{"formula": "Ga2NSb", "sg": "P-4m2, no. 115", "xc": "PBEsol+D3(BJ)", "mean atomic volume [Å3/atom]": 18}
{"formula": "CHfNNb", "sg": "R3m, no. 160", "xc": "PET-OMat-S (machine-learned potential)", "mean atomic volume [Å3/atom]": 12}
{"formula": "ordered GaP0.75As0.25", "sg": "Cm, no. 8", "xc": "DFT-PBEsol", "mean atomic volume [Å3/atom]": 21}
{"formula": "Al2BaHfO6", "sg": "R32, no. 155", "xc": "MACE-MPA-0 (machine-learned potential)", "mean atomic volume [Å3/atom]": 11}
{"formula": "InSbPAs", "sg": "Pmm2", "case": "+0.75% biaxial strain in the (010) plane", "xc": "DFT-PBE", "mean atomic volume [Å3/atom]": 25}
{"formula": "ordered Sc0.5Ga0.5N", "sg": "P4/mmm, no. 123", "case": "at a pressure of 12 GPa", "xc": "SevenNet-0 (machine-learned potential)", "mean atomic volume [Å3/atom]": 10}
{"formula": "LaMnRuSi2", "sg": "I-4m2, no. 119", "case": "+3% [100] uniaxial strain", "xc": "SevenNet-l3i5 (machine-learned potential)", "mean atomic volume [Å3/atom]": 18}
{"formula": "CoNiRu2Si8", "sg": "Cm, no. 8", "case": "-3% [001] uniaxial strain", "xc": "DFT-PBEsol", "mean atomic volume [Å3/atom]": 13}
{"formula": "B1 PbTe", "case": "at a pressure of 3 GPa", "xc": "DFT-PBEsol", "mean atomic volume [Å3/atom]": 32, "expt.": "PbTe (Fm-3m) at ambient pressure: volume 33.61 Å³/atom (298 K, diffraction)"}
{"formula": "CuAl2-type BMo2", "xc": "DFT (r2SCAN)", "mean atomic volume [Å3/atom]": 12, "expt.": "volume 12.15 Å³/atom (diffraction)"}
{"formula": "Al2GaInN4", "sg": "Pmm2, no. 25", "xc": "MACE-MPA-0+D3(BJ) (machine-learned potential)", "mean atomic volume [Å3/atom]": 12}
{"formula": "Si5Ge3", "sg": "P-43m", "case": "-0.75% uniaxial strain along [110]", "xc": "Tersoff (force field)", "mean atomic volume [Å3/atom]": 21}
{"formula": "C2CrHf", "sg": "P4/mmm, no. 123", "xc": "DFT-PBE", "remark": "not the ground state; doubtful: the cell isn't fully relaxed", "mean atomic volume [Å3/atom]": 11}
{"formula": "beta-tridymite SiO2", "sg": "P63/mmc", "case": "-1% uniaxial strain along [1-100]", "xc": "MACE-MPA-0 (machine-learned potential)", "mean atomic volume [Å3/atom]": 17, "expt.": "unstrained SiO2 (P63/mmc): volume 15.23 Å³/atom (diffraction)"}
{"formula": "AuFeV2", "sg": "P4/mmm, no. 123", "xc": "PET-OMat-S (machine-learned potential)", "mean atomic volume [Å3/atom]": 14}
{"formula": "CsCl-type AlIr", "xc": "LAK", "mean atomic volume [Å3/atom]": 14}
{"formula": "GeSn4C", "sg": "Imm2", "xc": "DFT-PBE", "mean atomic volume [Å3/atom]": 27}
{"formula": "Co2Fe3Ni", "sg": "Cmmm, no. 65", "xc": "PET-OMat-S (machine-learned potential)", "mean atomic volume [Å3/atom]": 11}
{"formula": "CdHg2", "sg": "P6/mmm, no. 191", "xc": "WC", "mean atomic volume [Å3/atom]": 23}
{"formula": "Cu2P2Zr", "sg": "P-3m1, no. 164", "case": "biaxial ε∥ = +0.8%, (0001) plane", "xc": "MACE-MPA-0 (machine-learned potential)", "mean atomic volume [Å3/atom]": 16}
{"formula": "cubic BaO3Sn", "case": "at a pressure of 6 GPa", "xc": "DFT-PBE", "mean atomic volume [Å3/atom]": 14, "expt.": "BaO3Sn (Pm-3m) at ambient pressure: volume 13.87 Å³/atom (diffraction)"}
{"formula": "W4S5Se3", "sg": "Cm", "xc": "PBE+D3(BJ)", "mean atomic volume [Å3/atom]": 18}
{"formula": "OZn", "case": "+1.5% [11-20] uniaxial strain", "xc": "Tersoff (force field)", "mean atomic volume [Å3/atom]": 12, "expt.": "unstrained OZn (P63mc): volume 11.90 Å³/atom (293 K, diffraction)"}
{"formula": "ordered AlP0.8As0.2", "sg": "I-4, no. 82", "xc": "PET-MAD-S 1.6+D3(BJ) (machine-learned potential)", "mean atomic volume [Å3/atom]": 21}